1. Li6O2ClBr [P4/mmm], neutral point defect Va_O, 30-atom supercell: HSEsol calculated widest gap in the density of states around E_F 3.462 eV, calculated highest occupied to lowest unoccupied eigenvalue gap 2.215 eV
2. germanium nitride [I-43d]: revPBE calculated widest gap in the density of states around E_F 1.986 eV, calculated highest occupied to lowest unoccupied eigenvalue gap 1.986 eV
3. ordered Sc0.75Ga0.25N [P4/mmm]: HSE03 calculated widest gap in the density of states around E_F 1.085 eV, calculated highest occupied to lowest unoccupied eigenvalue gap 1.085 eV
4. BiSb3Se6 [Cm], Mg substituting for Sb (site 1 of 3), 1 in 9: rev-vdW-DF2 calculated widest gap in the density of states around E_F 0.237 eV, calculated highest occupied to lowest unoccupied eigenvalue gap 0.000 eV
5. Li2NbBiO6 [R3], point defect Mo_Nb, 1 out of 4: WC calculated widest gap in the density of states around E_F 1.349 eV, calculated highest occupied to lowest unoccupied eigenvalue gap 0.000 eV
6. ordered Mg0.5Zn0.5O [C2/m]: LDA calculated widest gap in the density of states around E_F 1.884 eV, calculated highest occupied to lowest unoccupied eigenvalue gap 1.884 eV [observed: Mg0.5Zn0.5O (alloy, P63mc): band gap 4.5 eV (film)]
7. cubic strontium fluoride, point defect Ca_Sr, 1 out of 8: mBJ calculated widest gap in the density of states around E_F 10.50 eV, calculated highest occupied to lowest unoccupied eigenvalue gap 10.50 eV
8. Pb2HfTiO6 [I4mm], point defect In_Pb, 1 out of 8: r²SCAN calculated widest gap in the density of states around E_F 0.855 eV, calculated highest occupied to lowest unoccupied eigenvalue gap 0.796 eV
9. sodium iron trifluoride [Cmcm]: HSE (remark: doubtful) calculated widest gap in the density of states around E_F 3.404 eV
10. Cd3ZnS3Se [P3m1], neutral point defect Va_S (site 2 of 3), 32-atom supercell: HSE06@PBE calculated widest gap in the density of states around E_F 2.113 eV, calculated highest occupied to lowest unoccupied eigenvalue gap 2.113 eV
11. InGa3SeS3 [P3m1], neutral Se vacancy, 32-atom cell: HSE06@PBE calculated widest gap in the density of states around E_F 0.734 eV, calculated highest occupied to lowest unoccupied eigenvalue gap 0.734 eV
12. eitelite Na2MgC2O6: r²SCANh calculated widest gap in the density of states around E_F 6.241 eV, calculated highest occupied to lowest unoccupied eigenvalue gap 6.241 eV
13. MgSnGeO5 [Amm2]: r²SCAN+D3(BJ) calculated widest gap in the density of states around E_F 2.632 eV, calculated highest occupied to lowest unoccupied eigenvalue gap 2.632 eV
14. ordered Ge0.125Si0.875 [Pm]: HSE06@PBE calculated widest gap in the density of states around E_F 0.841 eV, calculated highest occupied to lowest unoccupied eigenvalue gap 0.841 eV
15. La2O3 [P6/mmm]: PBE0 calculated widest gap in the density of states around E_F 3.677 eV, calculated highest occupied to lowest unoccupied eigenvalue gap 3.677 eV [observed: La2O3 (P-3m1): band gap 6.0 eV (indirect, approximate)]
16. GeSiO4 [P21/c], neutral Si-on-Ge antisite, 36-atom cell: HSE06@PBE calculated widest gap in the density of states around E_F 4.642 eV, calculated highest occupied to lowest unoccupied eigenvalue gap 4.642 eV